When orthorhombic BaCrO4 (space group Pnma) is calculated with r2SCAN+D3, the isotropic shear modulus is 15.7 GPa, the polycrystalline Young's modulus E is 43.1 GPa, the effective isotropic Poisson ratio is 0.375, the elastic modulus C11 is 96.2 GPa, the elastic modulus C12 is 51.5 GPa and the elastic modulus C13 is 39.4 GPa.

When cubic ZrTe3O8 (space group Ia-3) is calculated with r2SCAN+rVV10, the cohesive energy is 4.83 eV/atom.

When orthorhombic Be4Si2O7(OH)2 (space group Cmc2_1) is calculated with HSE06+D3, the cell length a is 8.631 Å, the unit-cell parameter b is 15.039 Å and the c lattice constant is 4.529 Å. In experiments on Be4Si2O7(OH)2 (Cmc21), a = 8.713, b = 15.268, c = 4.568 Å (diffraction, on the paper's own axes).

When cubic EuB6 (space group Pm-3m) is calculated with HSE06+D3, the elastic modulus C33 is 471 GPa, the elastic modulus C44 is 77.3 GPa and the elastic modulus C66 is 77.3 GPa. As measured, it has a C44 of 60 GPa (single crystal, 200 K, ultrasonic).

When hcp Lu is calculated with PBE+D3, the net spin moment is 0.00 μB/atom.

When rock-salt TaC (space group Fm-3m) is calculated with PBE+D3, the ΔHf is -0.65 eV/atom. Experimentally, it has a formation enthalpy of -144.1 kJ/mol (compiled thermochemical value).

When tetragonal Tl6SI4 (space group P4/mnc) is calculated with HSE06, corrected for spin-orbit coupling, the calculated Eg is 2.10 eV. Experiment gives it a band gap of 2.1 eV.

We ran HSE06 on spinel FeV2O4 (remark: in the listed cell's axes, as a mean over any domains of the calculated I4_1/amd structure) and found that its elastic modulus C11 is 240 GPa, its elastic modulus C12 is 160 GPa, its elastic modulus C13 is 160 GPa, its elastic modulus C33 is 240 GPa, its elastic modulus C44 is 85.8 GPa and its elastic modulus C66 is 85.8 GPa.

We ran optB88-vdW on tetragonal EuIr2Si2 (space group I4/mmm) and found that its ΔHf is -0.95 eV/atom.

We ran BLYP on BaDy2CuO5 (space group Pnma) (remark: in its own antiferromagnetic order; 4f moments left out) and found that its net spin moment is 0.00 μB/atom.

When triclinic Tl4Ta2S11 (space group P-1) is calculated with PBE+D3 (remark: D3 may have made this false), the cell length a is 8.090 Å, the unit-cell parameter b is 8.874 Å, the c lattice constant is 13.239 Å, the lattice angle α is 71.14 deg, the lattice angle β is 89.33 deg and the interaxial angle gamma is 85.73 deg.

We ran HSE06 on GdAlO3 perovskite (space group Pnma) and found that its high-frequency dielectric constant ε∞ is 3.91.

When Ba2YCu3O7 (space group Pmmm) is calculated with vdW-DF3-opt2 (remark: the same as without the splitting, since it is a metal in vdW-DF3-opt2), the maximum phonon frequency at Γ with the non-analytical term correction is 576 cm-1.

We ran AM05 on hexagonal CrH (space group P63/mmc) and found that its cell volume per atom is 6.5 Å³/atom.

We ran vdW-DF-cx on 2H-WSe2 and found that its ΔHf is -0.56 eV/atom. When it is measured, the formation enthalpy is -190.2 kJ/mol (298.15 K, third-law evaluation of vapour pressures at 1173-1423 K, uncertainty 10 kJ/mol, Knudsen effusion).

We ran rev-vdW-DF2 on orthorhombic AlOCl (space group Pmmn) and found that its cell length a is 3.161 Å, its unit-cell parameter b is 3.637 Å and its c lattice constant is 7.829 Å. Experiment gives it a = 3.61, b = 3.62, c = 7.67 Å (diffraction, on the paper's own axes).